Computed values

Compound; Space group; Case; Theory; Result; experiment
hexagonal Ba2Zn2GeSn; P-6m2, No. 187; -; MS2; density of states N(E) averaged over approximately E_F ± 0.2 eV 0.290 states/eV per atom; -
tetragonal Ga2AsBi; I-42d, No. 122; -; GGA-PBEsol; "lowest optical phonon frequency at Γ (imaginary shown as negative) 42.82 cm⁻¹; average lattice thermal conductivity at 300 K 8.235 W/m-K; phonon thermal conductivity κ_ph in the plane normal to c at 300 K 8.494 W/m-K; κ_ph ∥ c at 300 K 7.718 W/m-K; average κ_L at 300 K (isotopically pure) 8.263 W/m-K"; -
monoclinic Hf2HgI2Br2; C2/m, No. 12; -; GGA-PBEsol; effective mass of electrons 0.43 m_0; -
rhombohedral NiCo3GeSi3; R3, No. 146; -; r²SCAN; volume 11.0 Å³ per atom; -
monoclinic yttrium scandium gallium nitride YScGa2N4; C2/m, No. 12; -; r²SCAN; enthalpy of formation -1.05 eV per atom; -
rhombohedral Zr-Ir-Cd compound Zr2Ir3Cd2; R-3m, No. 166; -; r²SCAN; "lattice parameter along the a axis 4.588 Å; unit cell dimension c 21.74 Å; density 12.37 g/cm3; average nearest-neighbor distance 2.736 Å; minimum first-shell coordination distance d_min of Ir 2.681 Å; longest Ir bond length in the first coordination shell 3.092 Å"; -
InGaN2; P3m1; -1% uniaxial strain along [0001]; GFN1-xTB (tight binding); volume 14.9 Å³ per atom; -
InGaAlN3; P3m1; -; r²SCAN; volume 12.4 Å³ per atom; -
MgYCo4; F-43m; -; GGA-PBEsol; net magnetization 0.77 Bohr magnetons per atom; -
tetragonal Mg3BeN2O; P4/mmm, No. 123; -; GGA-PBEsol; "Hill-averaged shear modulus G_H 73.21 GPa; Hill-averaged Young's modulus 185.6 GPa; elastic modulus C11 289.2 GPa; elastic modulus C12 28.27 GPa; elastic modulus C13 60.42 GPa"; -
tetragonal zirconium sulfide ZrS; P4/nmm, No. 129; ε_biax = +1.6% in the (110) plane, all other strains zero; r²SCAN; calculated E_g 0.00 eV; unstrained ZrS (NaCl type, Fm-3m): band gap 0 eV (a metal, no gap)
tetragonal strontium zinc oxide Sr4ZnO5; I4, No. 79; using the Ca4ZnO5 cell parameters; HSE06+BSE; BSE refractive index at 589 nm 1.994; -
tetragonal Cd-Nb-Au compound CdNbAu2; P4/mmm, No. 123; -; r2SCAN+rVV10; "density of states N(E) averaged over approximately E_F ± 0.2 eV 0.592 states/eV per atom; mean Fermi velocity ⟨v_F⟩ 6.233 10⁵ m/s"; -
hexagonal Sc-Ti compound ScTi3; P6_3/mmc, No. 194; -; r²SCAN; density of states N(E) averaged over approximately E_F ± 0.2 eV 0.938 states/eV per atom; -
tetragonal GaBP2; P-4m2, No. 115; +0.5% uniaxial strain parallel to [001]; GGA-PBEsol; volume 15.5 Å³ per atom; -
LaGeAl; P-6m2; -; LDA; enthalpy of formation -0.74 eV per atom; -
tetragonal Mg-Ag-Cu compound MgAgCu2; P4/mmm, No. 123; using the MgRhCu2 cell parameters; HSE; calculated E_g 0.00 eV; -
Rb3WS4; I-43m; -; HSE; calculated E_g 0.00 eV; -
RuSn2; I4/mcm; -1% biaxial strain in the (110) plane; WC; density of states N(E) averaged over approximately E_F ± 0.2 eV 0.670 states/eV per atom; -
LaMn2GeSi; I4mm; -; PBEsol+SOC; "density of states N(E) averaged over approximately E_F ± 0.2 eV 0.637 states/eV per atom; largest local magnetic moment (spin contribution) 1.897 μB; maximum on-site orbital magnetic moment (absolute value) 0.027 μB"; -
fluorite-type PtSn2; Fm-3m, No. 225; -; OFR2; calculated E_g 0.00 eV; -
monoclinic Cd2Hg2SeS2Te; Pm, No. 6; -; optB88-vdW; volume 30.2 Å³ per atom; -
MgScTiCSn; Pmmm; -; HSE03; lowest optical phonon frequency at Γ (imaginary shown as negative) 126.2 cm⁻¹; -
Mg4Zn3HgAs4; P1; -; SOGGA11; volume 21.8 Å³ per atom; -
full-Heusler FeCo2Ge; -; -; HSE; lowest optical phonon frequency at Γ (imaginary shown as negative) 206.7 cm⁻¹; -
orthorhombic platinum silicide PtSi; Cmcm, No. 63; -; GGA-PBEsol; "density of states N(E) averaged over approximately E_F ± 0.2 eV 0.258 states/eV per atom; mean Fermi velocity ⟨v_F⟩ 4.699 10⁵ m/s; direction-averaged ω_p 3.497 eV; ρ_0λ averaged over transport directions 29.56 10⁻¹⁶ Ω m²"; PtSi (Pnma): plasma energy 3.69 eV (film, IR ellipsometry)
YLuH4S4Cl2; Pm; -; BEEF-vdW; enthalpy of formation -1.17 eV per atom; -
tetragonal Nb-Ga compound Nb2Ga; I4/mmm, No. 139; -; SevenNet-0 (machine-learned potential); enthalpy of formation -0.20 eV per atom; -
hexagonal strontium silicide Sr3Si5; P-62m, No. 189; -; LDA; enthalpy of formation -0.45 eV per atom; -
tetragonal AgGaGeSe4; I-4, No. 82; under uniaxial strain of +2.4% in the [100] direction, other dimensions fixed; evGW0@r2SCAN; calculated lowest direct bandgap 2.375 eV; unstrained Ag0.5Ga0.5Ge0.5Se2 (alloy, I-42d): band gap 1.85 eV (optical absorption)
cubic francium thallium gallium chloride Fr2TlGaCl6; Fm-3m, No. 225; -; GGA-PBEsol; calculated E_g 2.25 eV; -
rhombohedral La-Li-Au-Ag compound LaLiAuAg; R3m, No. 160; -; GGA-PBEsol; incompressibility 61 GPa; -